[DFT (r2SCAN)] TiSiNbGe3 (space group C2), neutral Ge vacancy (next to 3 Ge, 3 Nb, 2 Si and 2 Ti), 36-atom cell, from the pure elements: defect formation energy = 1.5 eV
[r2SCAN+SOC] tetragonal Sc3Rh2Ag (space group P4/mmm, tetragonal), neutral scandium-site vacancy (V_Sc) (13-fold site), vs. pure elements, 24 atoms/cell (remark: doubtful): defect formation energy = 2.6 eV
[HSE12s] hexagonal TaVB4 (space group P6/mmm, hexagonal), (11-20) surface, 9.1-Å-thick slab (remark: doubtful: it includes the strain energy of another functional's geometry): surface energy = 2.9 J/m2
[DFT (PBEsol)] hexagonal Zr4AuN3 (space group P6_3/mmc, hexagonal), neutral gold-site vacancy (V_Au), 48-atom supercell: density of states within about 0.4 eV of the Fermi level = 0.436 states/eV per atom
[DFT (PBEsol)] tetragonal Au4Si (space group I-42m, tetragonal), (110) surface, 12.0-Å-thick slab: surface energy = 1.1 J/m2
[DFT (r2SCAN)] OsO2Cl2, neutral antisite osmium on the chlorine sublattice (Os_Cl) in a sheet, 20-atom supercell (remark: doubtful): work function = 6.6 eV
[HLE17] cubic BaCuAs (space group P2_13, cubic), neutral oxygen in an interstitial position (O_i), 24-atom supercell: calculated widest gap near the Fermi level = 0.955 eV, calculated gap between filled and empty levels = 0.000 eV
[HISS+SOC] tetragonal RaAgSF (space group P4/nmm, tetragonal), (100) surface, 4.3-Å-thick slab: calculated band gap = 2.3 eV
[r2SCAN+rVV10] KFeFCl2 (space group P4/mmm), S substituting for F, 1 in 6 (remark: doubtful): net spin moment of the cell = 0.000 μB, largest spin moment on one atom = 3.493 μB
[HISS] HfTiS4 (space group C2/m), sheet, 2 layers: calculated smallest direct gap = 1.600 eV
[vdW-DF3-opt2] monoclinic Ba5As2 (space group C2/c, monoclinic): density of states within about 0.4 eV of the Fermi level = 0.968 states/eV per atom
[HSE06+D3(BJ)] orpiment (arsenic trisulfide): calculated widest gap near the Fermi level = 2.730 eV, calculated gap between filled and empty levels = 2.730 eV; vs measured: band gap 2.7 eV (monoclinic alpha (orpiment), optical absorption)
[optB88-vdW] hexagonal BaMn3As3 (space group P6_3/m, hexagonal): density of states within about 0.4 eV of the Fermi level = 0.788 states/eV per atom, spin polarisation near the Fermi level = 28.13 %, largest spin moment on one atom = 0.373 μB
[DFT (PBEsol)] orthorhombic YbAuIn2 (space group Cmcm, orthorhombic), (001) surface, 7.5-Å-thick slab: calculated band gap = 0.0 eV
[r2SCAN+rVV10] Ni2CuAl4 (space group R3m), (11-20) surface, 6.9 Å film: density of states within about 0.2 eV of the Fermi level = 0.527 states/eV per atom
[r2SCAN+rVV10] cubic AgCuAl6 (space group Fm-3m, cubic), neutral oxygen in an interstitial position (O_i), 32-atom supercell: density of states within about 0.4 eV of the Fermi level = 0.338 states/eV per atom
[r2SCAN+D3(BJ)] 1T-titanium ditelluride (space group P-3m1, trigonal): calculated band gap = 0.0 eV; vs measured: band gap 0 eV (metallic, no gap)
[DFT (r2SCAN)] rhombohedral PtPdNi2 (space group R-3m, rhombohedral), (11-20) surface, 4.0-Å-thick slab: net moment = 0.7 μB/atom
[hybrid DFT (HSE06)] monoclinic Ag2CdSnS3Se (space group Cm, monoclinic): mean distance from S to its 4 nearest neighbours = 2.527 Å
[PBEsol+SOC] tetragonal FePt5Zn4 (space group P4/mmm, tetragonal), (110) surface, 4.0-Å-thick slab (remark: doubtful: it includes the strain energy of another functional's geometry): surface energy = 2.0 J/m2
[MACE-MPA-0 (machine-learned potential)] triclinic RhBi2, neutral rhodium-site vacancy (V_Rh) (site 2 of 2), 24-atom supercell, Bi-rich conditions: defect formation energy = 0.3 eV
[DFT (r2SCAN)] cubic CuSnSb (space group F-43m, cubic), zinc-on-copper substitution (Zn_Cu), on 1 of 8 sublattice sites (remark: doubtful): substitution energy = 0.4 eV
[optB88-vdW] Hf7C3 (space group R-3m), neutral Hf vacancy (site 2 of 4), 30-atom cell, Hf-rich (remark: doubtful: it includes the strain energy of another functional's geometry): defect formation energy = 7.4 eV
[optB86b-vdW] Ta2WAu (space group Ama2): density of states within about 0.4 eV of the Fermi level = 1.072 states/eV per atom
[DFT (LDA)] tetragonal CaHfIr (space group P4/nmm, tetragonal), titanium-on-hafnium substitution (Ti_Hf), on 1 of 8 sublattice sites (remark: doubtful: it includes the strain energy of another functional's geometry): substitution energy = 0.3 eV
[SevenNet-0 (machine-learned potential)] tetragonal Y2TiInN (space group P4/mmm, tetragonal): shear modulus (Hill average) = 41.62 GPa, Young's modulus (Hill average) = 109.7 GPa, elastic constant C11 = 167.7 GPa, elastic constant C12 = 42.95 GPa, elastic constant C13 = 73.77 GPa, elastic constant C33 = 202.1 GPa
[rev-vdW-DF2] MnGe2Cl6 (space group C2/m), neutral H interstitial, 27-atom cell, from the pure elements: defect formation energy = 1.3 eV
[MS-B86bl] trigonal ZrNb3CN3 (space group P3m1, trigonal), oxygen-on-nitrogen substitution (O_N) (site 1 of 3), on 1 of 12 sublattice sites (remark: doubtful: it includes the strain energy of another functional's geometry): substitution energy = -1.3 eV
[vdW-DF2] triclinic BeCdSn4Zn2Te8 (space group P-1, triclinic): density of states within about 0.4 eV of the Fermi level = 0.285 states/eV per atom
[rVV10] β-lead(II) oxide (space group Pbcm, orthorhombic), rhenium-on-lead substitution (Re_Pb), on 1 of 16 sublattice sites (remark: doubtful): substitution energy = 2.4 eV
[DFT (PBEsol)] tetragonal V4Ru4Ni5 (space group I4/m, tetragonal), (101) surface, 10.4-Å-thick slab: work function = 4.4 eV
[hybrid DFT (HSE06)] monoclinic ordered Ba1.5Ca0.5AuO2Cl (space group Pm, monoclinic): volume = 24 Å³/atom